Simulation summary

SnZnSeTe [R3m], Bi substituting for Sn, 1 in 7; PBEsol; lattice constant a 4.084 Å; mean distance from the doped site to its 3 nearest neighbours 3.016 Å
L11 PtCu; PBE; lattice constant a 2.741 Å; lattice constant c 12.96 Å; density 15.29 g/cm³; mean distance to the nearest neighbour 2.677 Å; shortest distance between two atoms 2.677 Å; vs experimental value: a = 2.7, c = 12.9 Å (L1_1 (rhombohedral, ordered)); PtCu (hongshiite, R-3m): density = 15.63 g/cm³
tetragonal CdHgZn₂Te₄ [I-4]; PBEsol; lattice constant a 6.302 Å; lattice constant c 12.47 Å
trigonal zinc silicon nitride [P3m1]; PBEsol; lattice constant a 3.044 Å; lattice constant c 5.210 Å; density 4.826 g/cm³; mean distance to the nearest neighbour 1.781 Å; shortest distance between two atoms 1.654 Å
orthorhombic TiTaC₂ [Pmmn], Ti-site Hf (Hf_{Ti}), 1-in-8 replacement; r2SCAN; lattice constant a 3.128 Å; lattice constant b 4.419 Å; lattice constant c 6.247 Å; mean distance from the doped site to its 6 nearest neighbours 2.243 Å; change in volume per atom 1.349 %
trigonal TaSiC₂ [P3m1], Si-site Al (Al_{Si}) (site 3 of 3), Al doping level: 11.1%; PBEsol; lattice constant a 3.215 Å; lattice constant c 16.41 Å; mean distance from the doped site to its 4 nearest neighbours 2.044 Å; change in volume per atom 0.933 %
cubic elemental manganese [Fm-3m]; PBEsol; lattice constant a 3.461 Å; density 8.805 g/cm³; mean distance to the nearest neighbour 2.447 Å; shortest distance between two atoms 2.447 Å; vs experimental value: Mn (I-43m): density = 7.43 g/cm³
β-trigermanium tetranitride [P6₃/m], N-site O (O_{N}) (site 1 of 2), O doping level: 3.12%; PBEsol; lattice constant a 8.075 Å; lattice constant c 3.098 Å; mean distance from the doped site to its 3 nearest neighbours 1.921 Å; change in volume per atom 0.943 %
cubic K₂Sn₂O₃, Sn-site Ge (Ge_{Sn}), 1-in-8 replacement; PBEsol; lattice constant a 8.282 Å; mean distance from the doped site to its 3 nearest neighbours 1.884 Å; change in volume per atom -1.240 %
rhombohedral Ti₂Pd₃Si₂ [R3m], Ti-site Hf (Hf_{Ti}) (11-fold site), 1-in-8 replacement; PBEsol; lattice constant a 4.198 Å; lattice constant c 21.41 Å; mean distance from the doped site to its 11 nearest neighbours 2.846 Å; change in volume per atom 1.060 %
orthorhombic Ta₂F [Fmmm]; PBEsol; lattice constant a 3.328 Å; lattice constant b 4.319 Å; lattice constant c 13.10 Å
tetragonal IrCu₇ [P4/mmm]; PBEsol; lattice constant a 3.623 Å; lattice constant c 7.169 Å
orthorhombic IrPdSi₂ [Pmn2₁]; PBEsol; lattice constant a 3.498 Å; lattice constant b 5.425 Å; lattice constant c 6.035 Å; density 10.29 g/cm³; mean distance to the nearest neighbour 2.396 Å; shortest distance between two atoms 2.383 Å
MnP-type PdSi [Pnma]; PBEsol; lattice constant a 5.545 Å; lattice constant b 3.452 Å; lattice constant c 6.076 Å; density 7.681 g/cm³; mean distance to the nearest neighbour 2.430 Å; mean distance from Si to its 8 nearest neighbours 2.566 Å; vs experimental value: a = 5.65, b = 3.4, c = 6.15 Å (powder, X-ray diffraction, on the paper's own axes), density = 7.69 g/cm³
cubic CoCuAl [F-43m], Co-site Zn (Zn_{Co}), 1-in-8 replacement; PBEsol; lattice constant a 5.497 Å; mean distance from the doped site to its 4 nearest neighbours 2.385 Å; change in volume per atom 1.826 %
Li3Sb [P63/mmc], Mg substituting for Li (9-fold site), 4.17% Mg; LDA; lattice constant a 4.581 Å; lattice constant c 8.135 Å; mean distance from the doped site to its 9 nearest neighbours 2.929 Å; change in volume per atom 0.961 %